DFT results

cubic CuAg2Sn intermetallic (Fm-3m, cubic) was studied in DFT (LDA), where its density of states within about 0.2 eV of the Fermi level equals 0.207 states/eV per atom and its mean Fermi velocity equals 12.24 10⁵ m/s.
tetragonal CoNi3Al4 intermetallic (P4/mmm, tetragonal) was studied in DFT-PBEsol, where its density of states within about 0.2 eV of the Fermi level equals 0.473 states/eV per atom.
zinc-blende NbN (F-43m) was studied in MS2, where its density of states within about 0.2 eV of the Fermi level equals 0.712 states/eV per atom and its mean Fermi velocity equals 3.700 10⁵ m/s.
orthorhombic GeTaCSn (Pmm2, orthorhombic) (at 10 gigapascals) was studied in DFT-PBE, where its density of states within about 0.2 eV of the Fermi level equals 0.462 states/eV per atom.
Within DFT-PBE, Fe2Co3Ag3 (P4mm) is found to have a density of states within about 0.2 eV of the Fermi level of 0.805 states/eV per atom and a largest spin moment on one atom of 2.932 μB.
rhombohedral tin silicide (SnSi3) (R3m, rhombohedral) (fixed GeSi3 cell) was studied in PBE+SOC, where its density of states within about 0.2 eV of the Fermi level equals 0.078 states/eV per atom.
Within DFT-PBE, orthorhombic Mo2GeSi3 (Amm2, orthorhombic) (uniaxially strained by +0.8% along [100]) is found to have a density of states within about 0.2 eV of the Fermi level of 0.090 states/eV per atom.
Within DFT-PBE, tetragonal lanthanum ruthenium germanide (LaRu2Ge2) (I4/mmm, tetragonal) is found to have a density of states within about 0.2 eV of the Fermi level of 0.479 states/eV per atom, a Drude plasma energy (mean over directions) of 3.938 eV, a Drude plasma energy (in the basal plane) of 3.100 eV, a Drude plasma energy (along c) of 5.225 eV, a resistivity times mean free path, ρλ (mean over directions) of 16.97 10⁻¹⁶ Ω m² and a resistivity times mean free path, ρλ (in the basal plane) of 26.25 10⁻¹⁶ Ω m².
Within DFT-PBE, trigonal Fe3Co2Pt intermetallic (P-3m1, trigonal) (under +3.38% shear between [11-20] and [0001]) is found to have a density of states within about 0.2 eV of the Fermi level of 0.985 states/eV per atom, a spin polarisation near the Fermi level of -72.21 % and a largest spin moment on one atom of 2.797 μB.
VWN2 (Imm2) (-2% biaxial strain in the (010) plane) was studied in DFT-PBEsol, where its density of states within about 0.2 eV of the Fermi level equals 0.458 states/eV per atom, its mean Fermi velocity equals 4.518 10⁵ m/s, its energy relative to the unstrained cell equals 20.09 meV/atom and its mean in-plane stress, positive in tension equals -17.78 GPa.
monoclinic NiFe intermetallic (C2/m, monoclinic) ((001) plane strained biaxially by -1.5%) was studied in DFT (LDA), where its density of states within about 0.2 eV of the Fermi level equals 0.845 states/eV per atom, its mean Fermi velocity equals 3.141 10⁵ m/s, its spin polarisation near the Fermi level equals -60.13 % and its largest spin moment on one atom equals 2.641 μB. In experiments on unstrained NiFe (alloy, Fm-3m), the ordered moment is 2.6 μB (for Fe, neutron diffuse scattering).
MoZn7 (Fm-3m) was studied in DFT-PBE, where its density of states within about 0.2 eV of the Fermi level equals 0.295 states/eV per atom.
Within DFT-PBE, rhombohedral bismuth ruthenium iron oxide (Bi2RuFeO6) (R3, rhombohedral) (uniaxially strained by -1.5% along [0001]) is found to have a density of states within about 0.2 eV of the Fermi level of 0.660 states/eV per atom, a spin polarisation near the Fermi level of 38.10 %, a largest spin moment on one atom of 3.493 μB, an energy relative to the unstrained cell of 0.710 meV/atom and a uniaxial stress, positive in tension of -0.925 GPa.
Within DFT (LDA), a sheet of SnSeTe is found to have a density of states within about 0.2 eV of the Fermi level of 0.409 states/eV per atom.
monoclinic Ga3AlN3P (Cm, monoclinic) (-3% axial strain along [001] at fixed cross-section) was studied in DFT-PBEsol, where its density of states within about 0.2 eV of the Fermi level equals 0.015 states/eV per atom, its energy relative to the unstrained cell equals 9.340 meV/atom and its uniaxial stress, positive in tension equals -7.617 GPa.
Within DFT-PBEsol, tetragonal tantalum vanadium nitride (TaV2N3) (I4/mmm, tetragonal) is found to have a density of states within about 0.2 eV of the Fermi level of 0.719 states/eV per atom.
Within DFT-PBEsol, hexagonal NbWCo6 intermetallic (P-6m2, hexagonal) is found to have a density of states within about 0.2 eV of the Fermi level of 0.948 states/eV per atom.
Within DFT-PBEsol, orthorhombic tantalum tungsten oxide (TaWO5) (Amm2, orthorhombic) (fixed RuWO5 cell) is found to have a density of states within about 0.2 eV of the Fermi level of 0.307 states/eV per atom.
orthorhombic AuTe2I (Pmma, orthorhombic) ((001) plane strained biaxially by -3%) was studied in DFT-PBEsol (remark: doubtful), where its density of states within about 0.2 eV of the Fermi level equals 0.131 states/eV per atom.
rhombohedral HfZr3C3N (R3m, rhombohedral) ((0001) plane strained biaxially by +0.8%) was studied in rev-vdW-DF2, where its density of states within about 0.2 eV of the Fermi level equals 0.162 states/eV per atom.
trigonal AuCuSn2 intermetallic (P-3m1, trigonal) was studied in DFT-PBEsol, where its density of states within about 0.2 eV of the Fermi level equals 0.321 states/eV per atom and its mean Fermi velocity equals 11.34 10⁵ m/s.
rhombohedral Nb2Ge3C5 (R3m, rhombohedral) was studied in AM05, where its density of states within about 0.2 eV of the Fermi level equals 0.358 states/eV per atom.
ε-tantalum(III) nitride (P-62m, hexagonal) was studied in DFT (LDA) (remark: doubtful: the k-mesh, or the interpolation on it, may be too coarse), where its density of states within about 0.2 eV of the Fermi level equals 0.097 states/eV per atom.
RuB2-type osmium diboride (at 4 gigapascals) was studied in DFT-PBEsol, where its density of states within about 0.2 eV of the Fermi level equals 0.202 states/eV per atom.
Re (P63/mmc) (+2% uniaxial strain along [0001]) was studied in DFT-r2SCAN, where its density of states within about 0.2 eV of the Fermi level equals 0.662 states/eV per atom, its mean Fermi velocity equals 5.859 10⁵ m/s, its energy relative to the unstrained cell equals 10.76 meV/atom and its uniaxial stress, positive in tension equals 11.60 GPa.
TiTaMo2 (Imm2) (+1% biaxial strain in the (100) plane) was studied in DFT-PBEsol, where its density of states within about 0.2 eV of the Fermi level equals 0.838 states/eV per atom, its mean Fermi velocity equals 4.389 10⁵ m/s, its energy relative to the unstrained cell equals 3.193 meV/atom and its mean in-plane stress, positive in tension equals 3.477 GPa.
Within DFT-PBEsol, tetragonal TaGa3 intermetallic (I4/mmm, tetragonal) ((001) plane strained biaxially by +1%) is found to have a density of states within about 0.2 eV of the Fermi level of 0.208 states/eV per atom, an energy relative to the unstrained cell of 3.195 meV/atom and a mean in-plane stress, positive in tension of 3.188 GPa.
tetragonal zirconium niobium oxide (ZrNbO4) (P4/mmm, tetragonal) (uniaxially strained by +1.6% along [001]) was studied in DFT-PBEsol, where its density of states within about 0.2 eV of the Fermi level equals 0.751 states/eV per atom.
Within vdW-DF-C09, trigonal Ni2Al intermetallic (P-3m1, trigonal) is found to have a density of states within about 0.2 eV of the Fermi level of 0.526 states/eV per atom.
Within DFT (LDA), CaNaO2 (P4/mmm) is found to have a density of states within about 0.2 eV of the Fermi level of 1.587 states/eV per atom and a mean Fermi velocity of 1.024 10⁵ m/s.
orthorhombic AsTaSe4 (Cmmm, orthorhombic) was studied in PW91, where its density of states within about 0.2 eV of the Fermi level equals 0.262 states/eV per atom.
Within DFT-PBE, AuFeSe2 (R3m) is found to have a density of states within about 0.2 eV of the Fermi level of 1.087 states/eV per atom, a mean Fermi velocity of 2.194 10⁵ m/s, a spin polarisation near the Fermi level of -43.25 % and a largest spin moment on one atom of 3.179 μB.